Simulation summary

Task: estimate the PBEsol result for YSc5N6 (Cmmm, no. 65).
Answer: V/N 11.7 Å³/atom

Task: estimate the PET-MAD-S 1.6 (machine-learned potential) result for TlGaTe2 (thallium gallium ditelluride) (I4/mcm, no. 140).
Answer: V/N 31.7 Å³/atom
Measurements on it find a volume of 30.48 Å³/atom (diffraction).

Task: estimate the PET-OMat-S (machine-learned potential) result for Sr4InBi (P4mm, no. 99).
Answer: V/N 41.3 Å³/atom

Task: estimate the rSCAN result for WC-type tantalum(III) nitride.
Answer: V/N 10.8 Å³/atom
When TaN (P-6m2) is measured, the volume is 10.78 Å³/atom (diffraction).

Q: What does PBE give for ordered PbTe0.25Se0.75 (Pm-3m, no. 221)?
A: The V/N is 31.5 Å³/atom.

Task: estimate the PBEsol result for Rh2CdSn (Fm-3m).
Answer: V/N 16.1 Å³/atom

Q: What does CHGNet 0.3.0 (machine-learned potential) give for delafossite copper indium oxide?
A: The V/N is 14.1 Å³/atom.
Experimentally, CuInO2 (R-3m) has a volume of 13.60 Å³/atom (diffraction).

Task: estimate the PET-MAD-S 1.6 (machine-learned potential) result for Cd3SeTe2 (P3m1, no. 156).
Answer: V/N 33.1 Å³/atom

Task: estimate the PET-OMat-S (machine-learned potential) result for Ca2Cu (Pnma, no. 62).
Answer: V/N 30.1 Å³/atom

Task: estimate the PBE+D3(BJ) result for Sb2Te3 (diantimony tritelluride) (R-3m, no. 166).
Answer: V/N 31.5 Å³/atom
Experimentally, it has a volume of 31.97 Å³/atom (302 K, diffraction).

Q: What does PET-OMAD-S (machine-learned potential) give for rutile-type tungsten(IV) oxide?
A: The V/N is 11.0 Å³/atom.
Measurements on WO2 (P21/c) find a volume of 11.09 Å³/atom (diffraction).

Task: estimate the PBE result for CsBSe3 (P2_1/c, no. 14).
Answer: V/N 30.9 Å³/atom
In experiments on it, the volume is 28.56 Å³/atom (diffraction).